Calculated properties

r2SCAN run on As1 Ga4 P3 (#215) finished: volume per atom = 20.9 Å^3/atom
r2SCAN run on Ge1 Pb3 S4 (#6) finished: net spin moment = 0.00 μB/atom
r2SCAN, against HSE06's band edges run on Y2Si2O7 (P21/m), interstitial Co finished: donor ionization energy ΔE_D from the conduction band edge = 2.03 eV, acceptor CTL w.r.t. VBM = 5.72 eV, depth ΔE of the deepest defect level from the closer of E_c and E_v = 3.11 eV
r2SCAN+rVV10 run on SnIrSe (P21/c) finished: E_form = -0.41 eV per atom
r2SCAN+rVV10 run on ZrCu4Ag (F-43m), (211) surface finished: specific surface energy = 2.14 J/m²
r2SCAN run on Co1 Ge2 Sc3(100) (#62) finished: specific surface energy = 1.49 J/m²
r2SCAN run on Cs2 S1 Se1 (#44) finished: calculated density = 3.39 g cm⁻³, formation energy with respect to competing phases = 13 meV per atom, cohesive energy per atom = 2.84 eV per atom
r2SCAN run on In6 Ir1 O12 (#148) finished: calculated density = 7.66 g cm⁻³, formation energy with respect to competing phases = 22 meV per atom, cohesive energy per atom = 4.52 eV per atom
r2SCAN run on Ge3 Ni2 Y3 (#63) finished: E_form = -0.88 eV per atom
r2SCAN+rVV10 run on H1 Nb1 Te2 (#160) finished: net spin moment = 0.00 μB/atom
the study of adsorption in HSE06+D4 (starting from r2SCAN's structures) run on Ba3 O6 Y2(101) (#139) finished: ΔE_ads of F (HSE06-D4) = 0.363 eV
r2SCAN run on B1 C1 Fe2 Lu1 (#63) finished: bulk modulus = 177 GPa
r2SCAN run on Au5 Rh1 Zr2 (#99), NSP calculation finished: calculated density = 14.58 g cm⁻³, cohesive energy per atom = 4.77 eV per atom, D(E_F) = 0.454 per eV per atom
HSE06, as a correction to r2SCAN+rVV10 run on monoclinic YO(OH), (001) surface plane, atoms: as cut finished: IP_HSE06 = 8.66 eV, electron affinity (EA) from the HSE06 hybrid functional = 2.84 eV
HSE06 with spin-orbit coupling where it matters, over all directions run on Ga1 In1 O5 Zn2 (#194) finished: conduction-band effective mass = 0.26 m_e [measured: electron mass = 0.2 m_e (Seebeck coefficient against carrier density)]
r2SCAN run on Er2 Sn4 Zr3(10-11) (#193) finished: specific surface energy = 1.22 J/m²